| compound | symmetry | system | method | remark | result | measured |
|---|---|---|---|---|---|---|
| ordered GeS0.5Se0.5 | R-3m, no. 166 | - | GGA-PBEsol | without LO-TO splitting | top optical phonon 198 cm⁻¹ | - |
| SrSnS3 | R3m | - | rev-vdW-DF2 | - | energy of formation -0.9 eV per atom | - |
| cubic SrNbO3 | - | external pressure of 5 GPa | GGA-PBEsol | - | volume 13 Å³ per atom | SrNbO3 (Pnma) at ambient pressure: volume = 13.07 Å³/atom (diffraction) |
| fluorite-type Al2Cu | - | - | GGA-PBEsol | - | density of states within about 0.2 eV of the Fermi level 0.279 states/eV per atom; mean Fermi velocity 11.39 10⁵ m/s | - |